GFN1-xTB (tight binding) run on GaAl4As4P (space group No. 82) finished: average volume per atom = 22.0 Å³/atom
r²SCAN run on OsSb2 (osmium diantimonide) (space group No. 58) finished: average volume per atom = 21.7 Å³/atom [lab value: volume 21.24 Å³/atom (298 K, diffraction)]
PBEsol run on Pb4FeRuTa2O12 (space group I4/mmm) finished: average volume per atom = 12.7 Å³/atom
SevenNet-l3i5+D3(BJ) (machine-learned potential) run on GaNbS2Se2 (space group No. 6) finished: average volume per atom = 20.4 Å³/atom
PBEsol run on W2PN3 (space group Cm) finished: average volume per atom = 10.9 Å³/atom
PET-OMat-S (machine-learned potential) run on pyrite-type silicon diphosphide (space group No. 205) finished: average volume per atom = 15.7 Å³/atom [lab value: volume 15.28 Å³/atom (diffraction)]
MACE-MPA-0+D3(BJ) (machine-learned potential) run on BaBiO2Br (space group I4mm) finished: average volume per atom = 22.8 Å³/atom
MACE-MPA-0 (machine-learned potential) run on InGaAl3P2As3 (space group Cm) finished: average volume per atom = 23.4 Å³/atom
PBEsol run on BaCaW2O8 (space group No. 82) finished: average volume per atom = 14.7 Å³/atom
r²SCAN run on SrAu2Ge2 (space group No. 69) finished: average volume per atom = 21.4 Å³/atom [lab value: SrAu2Ge2 (I4/mmm): volume 21.05 Å³/atom (diffraction)]
PBE+D3(BJ) run on ordered GaTe0.5Se0.5 (space group No. 164) finished: average volume per atom = 27.1 Å³/atom
r²SCAN run on Sn5GeN8 (space group Pm) finished: average volume per atom = 15.8 Å³/atom
PET-OMat-S (machine-learned potential) run on sphalerite (zinc monosulfide) finished: average volume per atom = 20.2 Å³/atom [lab value: volume 20.51 Å³/atom (diffraction)]
PBE+D3(BJ) run on normal spinel Mg2SnO4 (space group Fd-3m) finished: average volume per atom = 11.4 Å³/atom
PBEsol run on rutile VO2 (space group P42/mnm) finished: average volume per atom = 9.6 Å³/atom [lab value: volume 9.77 Å³/atom (diffraction)]
PBE+D3(BJ) run on ordered In0.25Ga0.75Se (space group No. 6) finished: average volume per atom = 25.6 Å³/atom
rev-vdW-DF2 run on BN (boron nitride) (space group No. 42) finished: average volume per atom = 9.0 Å³/atom [lab value: BN (F-43m): volume 5.91 Å³/atom (diffraction)]
PET-OMAD-S+D3(BJ) (machine-learned potential) run on ordered InSe0.5S0.5 (space group No. 160) finished: average volume per atom = 25.9 Å³/atom
LDA run on TaAs (tantalum monoarsenide) (space group No. 109) finished: average volume per atom = 16.8 Å³/atom
MACE-MPA-0 (machine-learned potential) run on Fe2Ni (space group No. 164) finished: average volume per atom = 11.6 Å³/atom
LDA run on ordered Ge0.25Si0.75 (space group No. 156) finished: average volume per atom = 20.3 Å³/atom
SevenNet-0 (machine-learned potential) run on YInN2 (space group No. 156) finished: average volume per atom = 17.3 Å³/atom
MACE-MPA-0 (machine-learned potential) run on calcite-type InBO3 (space group R-3c) finished: average volume per atom = 10.9 Å³/atom [lab value: volume 10.36 Å³/atom (296 K, diffraction)]
PET-OMAD-S (machine-learned potential) run on Si4Ge3C (space group No. 215) finished: average volume per atom = 17.9 Å³/atom
optB88-vdW run on WVS4 (space group No. 59) finished: average volume per atom = 17.9 Å³/atom
MEAM (force field) run on FePt (iron platinum) (space group No. 166) finished: average volume per atom = 13.5 Å³/atom [lab value: FePt (P4/mmm): volume 13.70 Å³/atom (diffraction)]
PBE run on Ge2N2O (space group No. 36) finished: average volume per atom = 14.3 Å³/atom [lab value: volume 13.68 Å³/atom (diffraction)]
PBEsol run on ordered Ge0.25Sn0.75 (space group No. 160) finished: average volume per atom = 31.8 Å³/atom
r²SCAN run on NaMgF3 (sodium magnesium trifluoride) (space group No. 63) finished: average volume per atom = 11.0 Å³/atom [lab value: NaMgF3 (Pnma): volume 11.29 Å³/atom (300 K, diffraction)]
PBEsol run on Y2HfSiO7 (space group Cm) finished: average volume per atom = 14.4 Å³/atom
PET-MAD-S 1.6 (machine-learned potential) run on HfTi2N3 (space group No. 164) finished: average volume per atom = 10.3 Å³/atom
PBE run on SnS2 (space group Fd-3m) finished: average volume per atom = 24.4 Å³/atom